## CuInGeSe4 (space group I-4), +1% (001) biaxial strain
SevenNet-0+D3(BJ) (machine-learned potential) results
energy relative to the unstrained cell: 0.471 meV/atom
mean in-plane stress, positive in tension: 0.300 GPa

## Ge3Si3P4As2, freestanding sheet, biaxial in-plane strain ε = +2%
PBEsol results
mean distance to the nearest neighbour: 2.334 Å
height between the outermost atoms: 4.900 Å
shortest distance from Si to its first shell of neighbours: 2.271 Å
longest distance from Si to its first shell of neighbours: 2.438 Å

## Ta5NbC2N4 (space group Cm), -1.5% uniaxial strain along [001]
r2SCAN results
longest distance from Ta to its first shell of neighbours: 2.200 Å
mean transverse strain: 0.391 %

## Sc2GeHfO7 (space group Cm)
r2SCAN results
mean electron mass: 1.75 electron masses

## Si6C5Ge (space group Cm), +2.4% (001) biaxial strain
LDA results
density of states within about 0.4 eV of the Fermi level: 0.075 states/eV per atom

## CrGaS2Cl2, freestanding sheet
HSE06 results
remark: doubtful
ionization potential: 6.92 eV

## Hf2NbO6 (space group P-3m1), -1.5% uniaxial strain parallel to [1-100]
PBEsol results
density of states within about 0.2 eV of the Fermi level: 0.652 states/eV per atom
energy relative to the unstrained cell: 1.132 meV/atom
uniaxial stress, positive in tension: -2.647 GPa

## KAgGeS3 (space group P21)
PET-MAD-S 1.6 (machine-learned potential) results
lowest optical phonon at the zone centre (negative if imaginary): 27.06 cm⁻¹

## KI (space group Fm-3m), under 4 GPa pressure
PBE results
volume: 36.9 Å³ per atom
experiment: KI (Fm-3m) at ambient pressure: volume = 43.78 Å³/atom (diffraction)

## IrCoAl4 (space group Cmmm), -0.75% uniaxial strain parallel to [100]
PBEsol results
density of states within about 0.2 eV of the Fermi level: 0.427 states/eV per atom
energy relative to the unstrained cell: 0.930 meV/atom
uniaxial stress, positive in tension: -2.480 GPa

## Hf2S (space group P63/mmc), at 4 GPa
PBEsol results
remark: doubtful: the average over energy may be far from the value at the Fermi level itself, and can even change the other way
density of states within about 0.2 eV of the Fermi level: 0.407 states/eV per atom

## Sb2Te3, freestanding sheet
LDA results
ionization potential: 5.18 eV